Compound, Space group, System, Functional, Remark, Result, measured
La₂Mg₄PdPt, Amm2, -, r²SCAN, -, enthalpy of formation -0.65 eV atom⁻¹, -
rhombohedral Cl₃Cr, R3̄, -, HSE, -, calculated largest energy gap near the Fermi level 3.879 eV; calculated highest occupied to lowest unoccupied eigenvalue gap 3.879 eV; largest local spin magnetic moment μ_spin 2.769 μ_B, "optical gap 1.76 eV (single crystal, low-temperature absorbance), ordered moment 2.86 μB (single crystal, for Cr, 5.5 K, single-crystal neutron diffraction)"
Ni6AuCu2Sn3, I4/mmm, "neutral H interstitial, 24-atom cell", GGA-PBEsol, -, mean density of states in a window of roughly ±0.4 eV centred on E_F 0.523 states/eV per atom, -
As₄In₇PSb₂, P1, "neutral Sb-site vacancy (site 2 of 2), 28-atom simulation cell, with respect to the elemental phases", GGA-PBEsol, -, defect formation energy 2.10 eV, -
La₉ScSn₂, P4/mmm, "In dopant on a Sn site, site fraction 1/4", TM, doubtful: it includes the strain energy of another functional's geometry, ΔE_sub 0.84 eV, -
AlGaPdRu, F4̄3m, "Sn dopant on a Ga site, site fraction 1/8", HSE, -, mean density of states in a window of roughly ±0.4 eV centred on E_F 0.319 states/eV per atom, -
CsCl-type CoSi, Pm-3m, "W substituting for Co, 1 in 16", GGA-PBEsol, -, ΔE_sub 1.28 eV, -
Al₄CoNiRu₂, P4/mmm, "neutral Co-site vacancy, cell size N_atoms = 32", r²SCAN, "doubtful: the average over energy may be far from the value at the Fermi level itself, and can even change the other way", mean density of states in a window of roughly ±0.4 eV centred on E_F 0.300 states/eV per atom, -
Rh2ZnIn5, P42/m, "neutral In-on-Zn antisite, 32-atom cell, from the pure elements", r²SCAN+D3(BJ)-ATM+SOC, doubtful: it includes the strain energy of another functional's geometry, defect formation energy -0.05 eV, -
CaGePt, Imm2, "(100) slab, slab thickness = 8.6 Å", SCAN+rVV10, -, calculated band-gap energy 0.00 eV, -
CdLi₂S₄Si, I4̄, "(100) slab, slab thickness = 14.0 Å", LDA, doubtful: it includes the strain energy of another functional's geometry, surface energy per unit area 0.64 J m⁻², -
CrNTa, P31m, "(101̄0) slab, slab thickness = 8.7 Å", HISS, -, largest local spin magnetic moment μ_spin 2.925 μ_B, -
TiGaF6, R-3, -, r²SCAN, "doubtful: the run may have ended in a false, metastable or unconverged electronic or spin state", mean density of states in a window of roughly ±0.4 eV centred on E_F 0.355 states/eV per atom; degree of spin polarisation around E_F 100 %, -
AuNa₂Sn₃, P6₃/mmc, "neutral Na-site vacancy (16-fold site), 24-atom simulation cell, with respect to the elemental phases", HSE, doubtful: it includes the strain energy of another functional's geometry, defect formation energy 0.99 eV, -
BaPt2Zn2, I4/mmm, "(100) surface, 10.8 Å film", HSE, doubtful: it includes the strain energy of another functional's geometry, surface energy per unit area 0.87 J m⁻², -
Al₂LaNiRh, Cmme, -, GGA-PBEsol, -, mean density of states in a window of roughly ±0.4 eV centred on E_F 0.654 states/eV per atom, -
MnAu2Sn6, Immm, "(001) surface, 21.4 Å film", optB88-vdW, doubtful: it includes the strain energy of another functional's geometry, surface energy per unit area 0.58 J m⁻², -
AgAl₂AuO₄, P6̄m2, "(112̄0) slab, slab thickness = 5.8 Å", vdW-DF-C09, -, valence band maximum below the vacuum level 4.85 eV, -
BaSSe₂, P4̄2₁m, -, GGA-PBEsol, -, conduction-band effective mass 0.40 mₑ, -
BiCs₂I₆In, Fm3̄m, -, GW (G₀W₀@r²SCAN), -, calculated band-gap energy 1.19 eV, -
Ni2Ge3O8, C2/m, -, HSE, -, shortest interatomic distance d_min 1.843 angstrom, -
O1-NiO₂, -, "P dopant on an O site, site fraction 1/18", PBEsol+SOC, doubtful, M_tot per cell 0.235 μ_B; largest local spin magnetic moment μ_spin 0.043 μ_B, -
AsMnRu₂, Fm3̄m, "(110) slab, slab thickness = 8.4 Å", LDA, -, mean density of states in a window of roughly ±0.2 eV centred on E_F 0.571 states/eV per atom; degree of spin polarisation around E_F 31.87 %; largest local spin magnetic moment μ_spin 3.518 μ_B, -
TiNbAl6, C2/m, -, r²SCAN, -, shortest interatomic distance d_min 2.691 angstrom, -
BiTaO4, P-1, "Cr substituting for Bi (site 1 of 2), 1 in 4", GGA-PBEsol, -, ΔE_sub -0.29 eV, -
Co₄IrNi₃, P3m1, "(112̄0) slab, slab thickness = 5.1 Å", BLYP, -, mean density of states in a window of roughly ±0.2 eV centred on E_F 1.480 states/eV per atom; degree of spin polarisation around E_F -58.51 %; largest local spin magnetic moment μ_spin 1.865 μ_B, -
CaCdMg₂SeTe₃, Immm, -, rMS-RPBEl, -, atomic volume 27.8 Å³ per atom, -
Cd2HgSTe2, I-4m2, "neutral Te-on-Cd antisite, 30-atom cell, from the pure elements", GGA-PBEsol, -, defect formation energy 2.28 eV, -
Cu₅Pt₇, Pmm2, "Co dopant on a Pt site (site 5 of 5), 14.3% Co-doped", r²SCAN, -, a 2.715 angstrom; unit-cell parameter b 8.127 angstrom; c lattice constant 7.372 angstrom; average bond length at the dopant site (12 nearest neighbors) 2.667 angstrom; change in cell volume per atom -2.109 %, -
Sc₃Sn, Pm3̄m, "(111) slab, slab thickness = 5.1 Å", PET-OMAD-S (machine-learned potential), -, surface energy per unit area 1.15 J m⁻², -
AuNiTaTi, P4mm, "(110) slab, slab thickness = 9.0 Å", r²SCAN, -, surface energy per unit area 2.08 J m⁻², -
BiInS₃, Cm, -, rVV10, -, G_Hill 13.07 GPa; Young's modulus E in the Hill approximation 35.28 GPa; ν_VRH 0.350, -